Computed values

When Cr<sub>4</sub>SiN<sub>3</sub> [P6<sub>3</sub>/mmc, No. 194] is calculated with HSE (remark: not the ground state), the magnetic moment is 1.4 μB per atom. When GaCoF<sub>6</sub> [R-3, No. 148] (at 7.5 GPa) is calculated with r²SCAN, the magnetic moment is 0.5 μB per atom. When Sc<sub>2</sub>CoIn [P4/mmm, No. 123] is calculated with HISS (remark: doubtful), the magnetic moment is 0.3 μB per atom. When Sc<sub>2</sub>CoSn [P4/mmm, No. 123] is calculated with HSE (remark: doubtful), the magnetic moment is 0.2 μB per atom. When ZnNi<sub>5</sub> [R32, No. 155] is calculated with LDA, the magnetic moment is 0.3 μB per atom. When Fe5Pt6Ni [Cmmm] is calculated with TM, the magnetic moment is 1.6 μB per atom. When FeCo<sub>5</sub>Li<sub>2</sub> [I4/mmm, No. 139] (-2.4% uniaxial strain along [100]) is calculated with MS0, the magnetic moment is 1.4 μB per atom. In the lab, UAsS (P4/nmm) shows a saturation moment per atom of 0.39 μB (4.2 K, spontaneous moment from easy-axis magnetisation). When UAsS [I4/mmm, No. 139] is calculated with GGA-PBEsol, the magnetic moment is 0.7 μB per atom. We ran HSE on manganese sulfide (MnS) [Fm-3m, No. 225] (remark: not the ground state) and found that its magnetic moment is 2.5 μB per atom. When V<sub>4</sub>Fe<sub>5</sub>Al [P4/mmm, No. 123] is calculated with GGA-PBEsol, the magnetic moment is 0.2 μB per atom. We ran GGA-PBEsol on ZrNb<sub>2</sub>CrC<sub>4</sub> [R3m, No. 160] and found that its magnetic moment is 0.2 μB per atom. Measurements on unstrained CrTe2 (P-3m1) find a saturation moment per atom of 0.5667 μB. We ran GGA-PBEsol on chromium ditelluride (CrTe<sub>2</sub>) [Pnnm, No. 58] (+1% biaxial strain in the (001) plane) (remark: not the ground state) and found that its magnetic moment is 0.0 μB per atom. When CuFeBi [P4/nmm, No. 129] (-0.8% uniaxial strain along [001]) is calculated with PBEsol+SOC, the magnetic moment is 0.8 μB per atom. When RuIrCo [P3m1, No. 156] is calculated with r²SCAN, the magnetic moment is 0.7 μB per atom. When U<sub>4</sub>ReOsAl<sub>6</sub> [P-3m1, No. 164] (+4.5% uniaxial strain along [0001]) is calculated with LDA, the magnetic moment is 0.5 μB per atom. We ran TASK on spinel nickel germanate (at 7.5 GPa) and found that its magnetic moment is 0.6 μB per atom. We ran LDA on VCoFe [P4/nmm, No. 129] and found that its magnetic moment is 0.7 μB per atom. When Y<sub>2</sub>CoMnO<sub>6</sub> [R-3, No. 148] is calculated with vdW-DF-cx, the magnetic moment is 0.4 μB per atom. We ran LDA on Fe<sub>2</sub>Pt [Fd-3m, No. 227] (spins up-up-down-down) and found that its magnetic moment is 0.0 μB per atom. We ran HSE06+D3(BJ) on V<sub>3</sub>S<sub>2</sub>Se<sub>4</sub> [P3m1, No. 156] (on the lattice of Mo3S2Se4) and found that its magnetic moment is 0.3 μB per atom. When corundum-type V2O3 [R-3c] (+1% biaxial strain in the (11-20) plane, other dimensions held) is calculated with MS-B86bl, the magnetic moment is 0.8 μB per atom. We ran LDA on Fe<sub>2</sub>TlTe<sub>3</sub> [Cmcm, No. 63] and found that its magnetic moment is 0.5 μB per atom. We ran HISS on Co3CuSn4 [P3m1] and found that its magnetic moment is 0.7 μB per atom. We ran rVV10 on Mg<sub>2</sub>ZrCrN<sub>4</sub> [P2/m, No. 10] and found that its magnetic moment is 0.2 μB per atom. When Fe<sub>2</sub>Pt<sub>3</sub>Cu<sub>2</sub> [C2/m, No. 12] is calculated with GGA-PBEsol, the magnetic moment is 0.9 μB per atom. When V4FeO4 [I4/m] is calculated with r²SCAN, the magnetic moment is 0.3 μB per atom. We ran HSE on MnAl [Pm-3m] (-0.75% uniaxial strain along [111]) and found that its magnetic moment is 1.7 μB per atom. We ran rev-vdW-DF2 on WV<sub>3</sub>S<sub>2</sub>Se<sub>6</sub> [P3m1, No. 156] (on the lattice of WMo3S2Se6) and found that its magnetic moment is 0.2 μB per atom. We ran LDA on FePd2Ni [P2/m] and found that its magnetic moment is 1.1 μB per atom. We ran GGA-PBEsol on Fe<sub>3</sub>CoPtNi<sub>7</sub> [Pmmm, No. 47] and found that its magnetic moment is 1.3 μB per atom. In the lab, MnSi (P213) shows a saturation moment per atom of 0.2 μB (below Curie temperature). We ran GGA-PBEsol on B20 manganese monosilicide and found that its magnetic moment is 0.5 μB per atom. Experiment gives HfCo2Sn (Fm-3m) a saturation moment per atom of 0.5025 μB (polycrystal, SQUID magnetometry). We ran MVS on HfCo<sub>2</sub>Sn [P4<sub>2</sub>/mmc, No. 131] (spins ferromagnetic) (remark: doubtful) and found that its magnetic moment is 0.5 μB per atom.